Simulation summary

Q: What does PBE give for monoclinic caustic soda ([001] axis strained uniaxially by +0.8%)?
A: The unit-cell parameter a is 3.435 Å, the cell length b is 3.420 Å, the cell length c is 6.014 Å, the D_calc is 1.962 g/cm^3, the average nearest-neighbour interatomic distance is 1.427 Å and the min. O–1NN distance is 0.973 Å.
As measured, unstrained NaOH (Cmcm) has a density of 2.03 g/cm³.

Q: What does PBEsol give for Ta2Si3C5 (No. 119) ((001) plane strained biaxially by +0.8%)?
A: The unit-cell parameter a is 3.212 Å, the cell length c is 23.18 Å, the D_calc is 7.032 g/cm^3, the average nearest-neighbour interatomic distance is 1.950 Å, the min. Ta–1NN distance is 2.064 Å and the maximum first-shell bond length around tantalum is 2.077 Å.

Q: What does PBEsol give for LiFeS2 (No. 12) ((001) plane strained biaxially by +3%)?
A: The unit-cell parameter a is 6.010 Å, the cell length b is 3.484 Å, the cell length c is 5.449 Å, the D_calc is 3.694 g/cm^3, the average nearest-neighbour interatomic distance is 2.364 Å and the min. S–1NN distance is 2.295 Å.

Task: estimate the r²SCAN result for strontium magnesium tungstate (Sr2MgWO6) (No. 225).
Answer: unit-cell parameter a 7.921 Å, D_calc 6.406 g/cm^3, average nearest-neighbour interatomic distance 2.109 Å, min. O–1NN distance 1.921 Å and maximum first-shell bond length around oxygen 2.040 Å

Q: What does PBEsol give for ordered Cu3P0.5As0.5 (No. 123)?
A: The unit-cell parameter a is 3.648 Å, the cell length c is 7.268 Å, the D_calc is 8.364 g/cm^3 and the average nearest-neighbour interatomic distance is 2.541 Å.

Q: What does PBE give for Sc3Co13B2 (No. 191)?
A: The unit-cell parameter a is 4.824 Å and the cell length c is 10.80 Å.

Q: What does PBE give for Er3Ni2ZnB (Fd-3m)?
A: The unit-cell parameter a is 12.72 Å.

Task: estimate the PBEsol result for Ag2CuSn (No. 31) (P = 15 GPa).
Answer: unit-cell parameter a 4.469 Å, cell length b 4.821 Å, cell length c 5.618 Å, D_calc 10.92 g/cm^3, average nearest-neighbour interatomic distance 2.723 Å and min. Sn–1NN distance 2.718 Å

Q: What does LDA give for GeSi2N4 (No. 6)?
A: The unit-cell parameter a is 7.729 Å, the cell length b is 2.958 Å, the cell length c is 7.741 Å, the D_calc is 3.996 g/cm^3, the average nearest-neighbour interatomic distance is 1.749 Å and the angle β between the conventional lattice vectors a and c is 119.8 deg.

Task: estimate the PBE result for cubic caesium lead bromide.
Answer: unit-cell parameter a 6.007 Å, D_calc 4.442 g/cm^3 and average nearest-neighbour interatomic distance 3.252 Å
As measured, CsPbBr3 (Pm-3m) has a = 5.874 Å (perovskite, high-temperature form). As measured, CsPbBr3 (orthorhombic, Pnma) has a density of 4.87 g/cm³ (300 K).

Task: estimate the PBE+D3(BJ) result for gamma-indium(II) selenide.
Answer: unit-cell parameter a 4.038 Å, cell length c 24.92 Å, D_calc 5.488 g/cm^3, average nearest-neighbour interatomic distance 2.662 Å, min. In–1NN distance 2.662 Å and maximum first-shell bond length around indium 2.793 Å
Measurements on it find a = 4, c = 24.946 Å (γ-3R, single crystal) and a density of 5.53 g/cm³ (rhombohedral).

Task: estimate the PBE result for WMo2 (Fmmm) (+0.75% biaxial strain in the (001) plane).
Answer: unit-cell parameter a 3.193 Å, cell length b 4.515 Å, cell length c 13.38 Å, D_calc 12.94 g/cm^3, average nearest-neighbour interatomic distance 2.739 Å and min. W–1NN distance 2.744 Å

Q: What does r²SCAN give for Ti2HfCN2 (No. 139) ([001] axis strained uniaxially by -4.5%)?
A: The unit-cell parameter a is 3.151 Å, the cell length c is 12.41 Å, the D_calc is 8.470 g/cm^3, the average nearest-neighbour interatomic distance is 2.026 Å, the min. Ti–1NN distance is 1.985 Å and the maximum first-shell bond length around titanium is 2.229 Å.

Task: estimate the PBEsol result for CaMg2Bi2 (No. 164) ([1-100] axis strained uniaxially by -1%).
Answer: unit-cell parameter a 4.703 Å, cell length c 7.610 Å, D_calc 5.734 g/cm^3, average nearest-neighbour interatomic distance 2.974 Å, min. Mg–1NN distance 2.903 Å and maximum first-shell bond length around magnesium 2.974 Å
In the lab, unstrained CaMg2Bi2 (Al2CaSi2 type, P-3m1) shows a density of 5.8 g/cm³ (direct density measurement). In the lab, unstrained CaMg2Bi2 (P-3m1) shows a = 4.73, c = 7.68 Å (diffraction).

Q: What does PBE give for Ta3W2Ru5 (No. 10)?
A: The unit-cell parameter a is 6.967 Å, the cell length b is 3.001 Å, the cell length c is 7.547 Å, the D_calc is 15.04 g/cm^3, the average nearest-neighbour interatomic distance is 2.640 Å and the angle β between the conventional lattice vectors a and c is 97.85 deg.

Task: estimate the PBEsol result for Au2In2SnSb (No. 25).
Answer: unit-cell parameter a 4.692 Å, cell length b 4.734 Å, cell length c 13.13 Å, D_calc 9.836 g/cm^3 and average nearest-neighbour interatomic distance 2.857 Å